Calculated properties

| Crystal | Space group | System | Functional | Remark | ω_max(Γ) [cm-1] | experimental value |
|---|---|---|---|---|---|---|
| potassium metagallate (KGaO2) | P-3m1, trigonal | - | PBEsol | without LO-TO splitting | 539 | - |
| WPt5 | P-62m, hexagonal | at 1.5 GPa | HSE06 | without LO-TO splitting | 191 | - |
| Ga4AlN2As3 | R3m, rhombohedral | +1% biaxial strain in the (0001) plane | r²SCAN | without LO-TO splitting | 690 | - |
| Mn2SnS4 | Cmmm, orthorhombic | - | MACE-MPA-0 (machine-learned potential) | without LO-TO splitting | 282 | - |
| Ti3Co2Cu3 | P-62m | - | r²SCAN | without LO-TO splitting | 306 | - |
| Ti2InN | P63/mmc | - | MACE-MPA-0 (machine-learned potential) | without LO-TO splitting | 504 | - |
| Li2GeTe3 | Imm2, orthorhombic | - | PET-OMAD-S (machine-learned potential) | without LO-TO splitting | 355 | - |
| La3In2Ga | P-3m1, trigonal | +1.5% uniaxial strain along [11-20] | r²SCAN | without LO-TO splitting | 143 | - |
| NbCoPb | F-43m, cubic | on the lattice of NbIrPb | PBEsol | without LO-TO splitting | 182 | - |
| tungsten monohydride (WH) | P63/mmc, hexagonal | - | HISS+SOC | without LO-TO splitting | 1067 | - |
| SnTe | Pnma | - | rVV10 | without LO-TO splitting | 132 | - |
| MnCo2Al | Fm-3m, cubic | +1.2% biaxial strain in the (111) plane | r²SCAN | without LO-TO splitting | 358 | - |
| Ta4FeCo | I422, tetragonal | +1.5% shear strain between [110] and [001] | r²SCAN | without LO-TO splitting | 304 | - |
| Mg2Zn2SSe3 | R3m, rhombohedral | - | PBEsol | without LO-TO splitting | 369 | - |
| Lu2HfN3 | P-3m1, trigonal | - | PBEsol | without LO-TO splitting | 537 | - |
| Hg3ZnTe4 | Amm2, orthorhombic | at 1 GPa | PBEsol | without LO-TO splitting | 170 | - |
| CsLuO2 | R-3m | - | PET-MAD-S 1.6 (machine-learned potential) | without LO-TO splitting | 462 | - |
| SrAg2Se2 | P-3m1, trigonal | - | PET-OMat-S (machine-learned potential) | without LO-TO splitting | 155 | - |
| Ta2ZrTiN4 | P3m1, trigonal | - | PBEsol | without LO-TO splitting | 677 | - |
| Li2ThPbSe4 | P2/m, monoclinic | - | PET-MAD-S 1.6 (machine-learned potential) | without LO-TO splitting | 255 | - |
| CaF2-type cobalt disilicide | - | +2.25% shear strain between [110] and [001] | HSE03 | without LO-TO splitting | 354 | - |
| Ca4BiTe2Br | I4/mmm, tetragonal | at 1.5 GPa | PBEsol0 | without LO-TO splitting | 198 | - |
| Cd3SnSe4 | I-42m, tetragonal | +2% uniaxial strain along [100] | HSE06 | without LO-TO splitting | 171 | - |
| Ti2Al | P63/mmc, hexagonal | - | r²SCAN | without LO-TO splitting | 364 | - |
| Ba2MgIn3 | Cm, monoclinic | -1.5% biaxial strain in the (001) plane | r²SCAN | without LO-TO splitting | 220 | - |
| InAsS3Se | P1 | - | SevenNet-l3i5 (machine-learned potential) | without LO-TO splitting | 380 | - |
| L12 TiRh3 | - | +1.5% uniaxial strain along [111] | HSE03 | without LO-TO splitting | 239 | - |
| HgGaSTe | P-3m1 | - | LDA | without LO-TO splitting | 356 | - |
| Ga3AlSb4 | Amm2, orthorhombic | - | SOGGA | without LO-TO splitting | 325 | - |
| aluminum vanadate (AlVO4) | P2/c, monoclinic | - | PET-OMat-S (machine-learned potential) | without LO-TO splitting | 812 | - |
| tiemannite (mercury selenide) | - | +2% biaxial strain in the (110) plane | Stillinger-Weber (force field) | without LO-TO splitting | 213 | unstrained HgSe (F-43m): highest zone-centre phonon = 133 cm⁻¹ (90 K, Raman scattering) |
| Ba2CaNbO6 | C2/m, monoclinic | - | MACE-MPA-0 (machine-learned potential) | without LO-TO splitting | 681 | - |